Calculated properties

1. manganese(II) aluminate spinel [Fd-3m]: r2SCAN+U G-modulus 84.2 GPa, modulus of elasticity 221 GPa, Poisson ratio 0.31, crystal density 4.15 g/cm³, bulk modulus (K) 199 GPa, elastic anisotropy index Aᵁ 0.62 [measured: shear modulus = 88.7 GPa (single crystal, Brillouin scattering), density = 4.04 g/cm³ (spinel, X-ray density), bulk modulus = 200 GPa (single crystal, Brillouin scattering)]
2. rhombohedral Ag3TiF7 [R3m]: r²SCAN G-modulus 18.9 GPa, modulus of elasticity 52.1 GPa, Poisson ratio 0.38, crystal density 5.76 g/cm³, bulk modulus (K) 69.8 GPa, elastic anisotropy index Aᵁ 0.65
3. Mn3Pd7 [C2/m]: r²SCAN G-modulus 58.3 GPa, modulus of elasticity 156 GPa, Poisson ratio 0.33, crystal density 10.2 g/cm³, bulk modulus (K) 157 GPa, elastic anisotropy index Aᵁ 1.3
4. orthorhombic Sc3CuN [Imma]: r²SCAN G-modulus 67.2 GPa, modulus of elasticity 169 GPa, Poisson ratio 0.26, crystal density 4.34 g/cm³, bulk modulus (K) 117 GPa, elastic anisotropy index Aᵁ 0.08
5. hexagonal La3Ir2CuIn3 [P-62m]: r²SCAN G-modulus 34.0 GPa, modulus of elasticity 90.7 GPa, Poisson ratio 0.33, crystal density 9.65 g/cm³, bulk modulus (K) 89.2 GPa, elastic anisotropy index Aᵁ 0.45
6. beta-NaLiSO4 [P31c]: r²SCAN G-modulus 25.4 GPa, modulus of elasticity 64.1 GPa, Poisson ratio 0.26, crystal density 2.55 g/cm³, bulk modulus (K) 43.5 GPa, elastic anisotropy index Aᵁ 0.21 [measured: density = 2.54 g/cm³ (hexagonal)]
7. orthorhombic Ir2ZrGe [Cmcm]: r²SCAN G-modulus 67.0 GPa, modulus of elasticity 183 GPa, Poisson ratio 0.36, crystal density 14 g/cm³, bulk modulus (K) 217 GPa, elastic anisotropy index Aᵁ 3.2
8. tetragonal Nb5Mo4Fe [P4/mmm]: r²SCAN G-modulus 71.9 GPa, modulus of elasticity 194 GPa, Poisson ratio 0.35, crystal density 9.19 g/cm³, bulk modulus (K) 210 GPa, elastic anisotropy index Aᵁ 0.83
9. monoclinic ordered Sn0.5Ge0.5S [P2_1/m]: r2SCAN+rVV10 G-modulus 21.9 GPa, modulus of elasticity 53.0 GPa, Poisson ratio 0.21, crystal density 4.63 g/cm³, bulk modulus (K) 27.5 GPa, elastic anisotropy index Aᵁ 1.8
10. Sc6In2BO [Fm-3m]: r²SCAN G-modulus 75.1 GPa, modulus of elasticity 178 GPa, Poisson ratio 0.19, crystal density 4.64 g/cm³, bulk modulus (K) 94.5 GPa, elastic anisotropy index Aᵁ 0.00
11. tetragonal Mg2AuSn [P4/mmm]: r²SCAN G-modulus 13.9 GPa, modulus of elasticity 38.7 GPa, Poisson ratio 0.39, crystal density 7.34 g/cm³, bulk modulus (K) 60.7 GPa, elastic anisotropy index Aᵁ 1.0
12. tetragonal Nb8Ni [I4/mmm]: r²SCAN G-modulus 43.9 GPa, modulus of elasticity 122 GPa, Poisson ratio 0.39, crystal density 8.60 g/cm³, bulk modulus (K) 181 GPa, elastic anisotropy index Aᵁ 0.12
13. Y2Au5Al8Si2 [Cmmm]: r²SCAN G-modulus 46.3 GPa, modulus of elasticity 123 GPa, Poisson ratio 0.32, crystal density 7.49 g/cm³, bulk modulus (K) 114 GPa, elastic anisotropy index Aᵁ 0.29
14. monoclinic Y5Al4 [P2_1/c]: r²SCAN G-modulus 27.9 GPa, modulus of elasticity 72.2 GPa, Poisson ratio 0.30, crystal density 3.84 g/cm³, bulk modulus (K) 58.1 GPa, elastic anisotropy index Aᵁ 0.67
15. trigonal SrMn2F6 [P-31m]: r2SCAN+U G-modulus 23.0 GPa, modulus of elasticity 61.8 GPa, Poisson ratio 0.34, crystal density 3.76 g/cm³, bulk modulus (K) 64.0 GPa, elastic anisotropy index Aᵁ 1.3
16. orthorhombic Zn2SnSiN4 [Pmn2_1]: r²SCAN G-modulus 92.5 GPa, modulus of elasticity 237 GPa, Poisson ratio 0.28, crystal density 5.90 g/cm³, bulk modulus (K) 181 GPa, elastic anisotropy index Aᵁ 0.19